Calculated properties

Compound & Space group & Case & Theory & Remark & Result & lab value \\
\hline
ordered CdS₀.₅Se₀.₅ & Pm & indium incorporated on the cadmium sublattice (site 1 of 6), substitution level 1/12 & PBEsol & - & substitution energy 0.73 eV & - \\
Pd₂Au₂Ag₃ & C2/m & (110) facet, d_slab = 7.3 Å & HSE06 & - & work function 4.76 eV & - \\
Li₂CaPbCl₆ & R3 & - & r2SCAN & - & lattice constant a 6.798 Å; lattice constant c 18.09 Å & - \\
PtTe₂ & P6₃mc & - & r2SCAN+D3(BJ) & - & volume 26.2 Å³ per atom & PtTe2 (P-3m1): volume = 24.43 Å³/atom (diffraction) \\
NiTeS₂ & R3̄m & neutral sulfur-site vacancy, simulation box of 28 atoms & TASK & - & density of states within about 0.4 eV of the Fermi level 0.525 states/eV per atom & - \\
In₂Al₆As₆BiSb & Cm & - & r2SCAN & - & hole mass (harmonic mean over directions) 0.199 m_e; energy of mixing from InAl3As3Sb and InAl3As3Bi in the P3m1 structure 0.153 meV/atom & - \\
Zr₂RuPt₃Si₄ & P4̄m2 & - & PBEsol & - & density of states within about 0.4 eV of the Fermi level 0.341 states/eV per atom & - \\
CaAg₆Al₆ & C2/m & neutral aluminum-site vacancy (site 2 of 2), 26-atom supercell, referenced to the pure elements & PET-MAD-S 1.6 (machine-learned potential) & - & formation energy 0.62 eV & - \\
K₂NaNbO₄ & I4̄ & (100) facet, d_slab = 5.7 Å & BEEF-vdW & - & electron affinity 1.58 eV & - \\
NbNi4Al5 & P4/mmm & (110) surface, 8.1 Å film & r2SCAN & - & work function 4.63 eV & - \\
AgSn₄Sb₅ & I4/mmm & (110) facet, d_slab = 12.0 Å & HSE06 & doubtful: it includes the strain energy of another functional's geometry & surface energy 0.23 J/m² & - \\
hexagonal CsVCl₃ & P6₃/mmc & (112̄0) facet, d_slab = 10.8 Å & HISS & not the ground state & net magnetic moment 0.60 μB per atom & - \\